{"formula": "rock-salt TiN", "sg": "Fm-3m", "case": "+2% uniaxial strain along [001], other dimensions held", "xc": "r²SCAN+D3(BJ)-ATM", "remark": "without LO-TO splitting", "highest zone-center phonon frequency [cm-1]": 527}
{"formula": "ordered InAs₀.₅Sb₀.₅", "sg": "P4̄m2", "xc": "LDA", "remark": "without LO-TO splitting", "highest zone-center phonon frequency [cm-1]": 206}
{"formula": "lanthanum(III) fluoride", "sg": "P3̄m1", "case": "12 GPa", "xc": "PET-OMat-S+D3(BJ) (machine-learned potential)", "remark": "without LO-TO splitting", "highest zone-center phonon frequency [cm-1]": 474}
{"formula": "CaPd₂P₂", "sg": "I4/mmm", "case": "under biaxial strain of +3% in the (001) plane", "xc": "PBEsol", "remark": "without LO-TO splitting", "highest zone-center phonon frequency [cm-1]": 433}
{"formula": "Pb₂In₂O₅", "sg": "Ima2", "xc": "PBE+D3", "remark": "without LO-TO splitting", "highest zone-center phonon frequency [cm-1]": 595}
{"formula": "PdPt₃GeSi₃", "sg": "Pm", "xc": "SevenNet-l3i5 (machine-learned potential)", "remark": "without LO-TO splitting", "highest zone-center phonon frequency [cm-1]": 362}
{"formula": "GeSb2S4", "sg": "R3m", "xc": "vdW-DF-C09", "remark": "without LO-TO splitting", "highest zone-center phonon frequency [cm-1]": 295}
{"formula": "Fe₂CoPd₅", "sg": "P4/mmm", "xc": "EAM (force field)", "remark": "without LO-TO splitting", "highest zone-center phonon frequency [cm-1]": 240}
{"formula": "CaCd₂As₂", "sg": "P3̄m1", "xc": "PBEsol+D3", "remark": "without LO-TO splitting", "highest zone-center phonon frequency [cm-1]": 199}
{"formula": "diamond cubic Si", "sg": "Fd-3m", "expt.": "highest zone-centre phonon 520 cm⁻¹ (Raman scattering)", "xc": "vdW-DF2", "remark": "without LO-TO splitting", "highest zone-center phonon frequency [cm-1]": 490}
{"formula": "TiSi2O6", "sg": "C2", "xc": "PBE", "remark": "without LO-TO splitting", "highest zone-center phonon frequency [cm-1]": 1086}
{"formula": "W2CO", "sg": "P-6m2", "xc": "SevenNet-0 (machine-learned potential)", "remark": "without LO-TO splitting", "highest zone-center phonon frequency [cm-1]": 728}
{"formula": "rocksalt lead monotelluride", "case": "ε_[001] = -2.4%, uniaxial", "expt.": "unstrained PbTe (rocksalt, Fm-3m): highest zone-centre phonon 25.81 cm⁻¹ (single crystal, 100 K, inelastic neutron scattering)", "xc": "GFN1-xTB (tight binding)", "remark": "without LO-TO splitting", "highest zone-center phonon frequency [cm-1]": 69}
{"formula": "mercury(II) telluride", "sg": "P3₂21", "case": "under biaxial strain of +2.25% in the (0001) plane", "expt.": "HgTe (zinc blende, F-43m): highest zone-centre phonon 116 cm⁻¹ (film, 1.5 K, resonant Raman scattering)", "xc": "PBEsol", "remark": "without LO-TO splitting", "highest zone-center phonon frequency [cm-1]": 167}
{"formula": "ordered CdS₀.₅Se₀.₅", "sg": "P4/mmm", "case": "ε_[001] = -0.8%, uniaxial", "xc": "MACE-MPA-0 (machine-learned potential)", "remark": "without LO-TO splitting", "highest zone-center phonon frequency [cm-1]": 196}
{"formula": "WIrAl₃", "sg": "I4mm", "xc": "PET-OMat-S (machine-learned potential)", "remark": "without LO-TO splitting", "highest zone-center phonon frequency [cm-1]": 374}